Al1 Cu1 S4 Zn2 in I-42m, temperature: 300, carriers: electrons, doping: 19 by r2SCAN's bands with HSE06's correction to the gap (without spin-orbit coupling) → calculated band gap of the band structure used 3.02 eV
(100) Ag2 Ge1 S1 Se2 surface in Cmc21 by r2SCAN+rVV10 → IP 5.66 eV
(001) As1 In3 S3 surface in Cm by r2SCAN+rVV10 (remark: perhaps lowered by a distortion) → surface energy per unit area 0.61 J m-2
GeO2 in Fdd2 by r2SCAN meta-GGA → magnetic moment per atom 0.00 μ_B/atom
gamma-In2Se3 in P61 by Boltzmann equation in r2SCAN+rVV10 → coherence fraction κ_C/(κ_P + κ_C) at room temperature from r2SCAN BTE calculations 12.08 %, lattice thermal conductivity anisotropy κ_max/κ_min at room temperature (dispersion-corrected r2SCAN) 1.02, smallest principal value of the lattice thermal conductivity tensor at room temperature from r²SCAN with van der Waals interactions 1.26 W/mK, mean phonon Γ/ω (r2SCAN+vdW, 300 K) 3.0 %, κ_l,avg (300 K, phonon BTE, r2SCAN) 1.27 W/mK; vs observed: In2Se3 (α1, hexagonal): thermal conductivity 1.05 W/(m K) (300 K, lattice part)
KYW2O8 in C2/m by r2SCAN with independent particles and HSE06's gap → Abbe number V_d 31.8, spread of the absorption onset energy E_onset between polarisations 0.12 eV, ε_∞ (IPA) 4.12, theoretical maximum solar cell efficiency for a film 500 nm thick 0.0 %, α(589 nm) 0.00 per μm
O22 Sn5 W8 in P63/m by HSE06 hybrid DFT → n-type Fermi surface complexity factor N_v*K* from HSE06 2, HSE06 electron effective mass along the lightest direction 3.70 m0, HSE06 electron effective mass along the heaviest direction 9.86 m0, minimum vertical separation between the two lowest conduction bands near the CBM (HSE06) 0.00 eV, assured HSE06 conduction-band complexity factor 1.5, assured DOS mass m_d* for electrons from HSE06 5.12 m0
Mg3 N1 Sb1 in Pm-3m by HSE06 hybrid DFT → calculated minimum vertical gap between the valence and conduction bands 1.56 eV, calculated band gap including spin-orbit coupling 1.26 eV, volumetric mass density 4.24 g cm⁻³, signed distance to the hull of all other phases (positive above) -50 meV/atom; vs observed: Mg3 N1 Sb1 (Pm-3m): smallest direct gap 1.3 eV (film, 295 K, optical absorption onset)